Calculated properties

DFT (LDA) gives a neutral vacant Si site (VSi) (next to 5 Si, 2 Ta and 3 W) in TaW$_3$Si$_8$ (Pmmm, orthorhombic) (supercell size: 24 atoms, reference: pure elements) (remark: doubtful: it includes the strain energy of another functional's geometry) an E$_f$ of 3.3 eV. DFT-PBE predicts that the (100) surface of LaNiBN (P4/nmm) (5.6 Å film) has a DOS near E$_F$ (about ±0.2 eV) of 0.527 states/eV per atom. DFT-PBE gives the (100) surface of WMo (Cmmm) (7.9 Å film) a DOS near E$_F$ (about ±0.2 eV) of 1.285 states/eV per atom. DFT (r2SCAN) gives a MnP-type cobalt monophosphide(100) slab (film thickness 12.5 Å) a γ$_{surf}$ of 2.1 J/m². DFT-PBE predicts that Ba$_2$GeSi (Amm2, orthorhombic) has a DOS near E$_F$ (about ±0.4 eV) of 0.387 states/eV per atom. DFT-PBE gives In$_2$GaAlO$_6$ (Cm, monoclinic) (remark: doubtful) a direction-averaged hole mass m$_h$ (harmonic mean) of 0.795 m_e. PBE+D3(BJ) predicts that the (110) surface plane of orthorhombic tridymite (silicon dioxide) (C222$_1$, orthorhombic) (film thickness 4.4 Å) has a γ$_{surf}$ of 0.8 J/m². Experimentally, SiO2 (phase not stated) has a mean surface energy of 0.307 J/m² (silica). DFT (LDA) gives a 2D slab of Cr$_2$I$_2$ClBr$_3$ (remark: doubtful: the cell and its end members may not have kept one structure) a mixing energy relative to isostructural Cr$_2$Cl$_3$Br$_3$ and Cr$_2$I$_3$Br$_3$ sheets of -0.273 meV/atom. SevenNet-0 (machine-learned potential) predicts that lautite (CuAsS) (Pnma) has an atomic volume of 20 Å³/atom. Measurements on it find a volume of 19.35 Å³/atom (298 K, diffraction). DFT-PBE gives As on the Te site (AsTe) (site 3 of 6) in BiSb$_3$Te$_6$ (P1, triclinic) (1 in every 18 substituted) (remark: doubtful: it includes the strain energy of another functional's geometry) a substitutional energy of 0.9 eV. DFT (r2SCAN) predicts that a tetragonal germanium(IV) sulfide(110) slab (I-42d, tetragonal) (film thickness 9.8 Å) (remark: doubtful: it includes the strain energy of another functional's geometry) has a γ$_{surf}$ of 0.6 J/m². DFT-PBE gives Nb$_2$C (niobium subcarbide) (P-3m1, trigonal) a ΔE$_f$ of -0.6 eV/atom. In experiments on Nb2C (Co2N type), the formation enthalpy is -44.5 kcal/mol (298 K).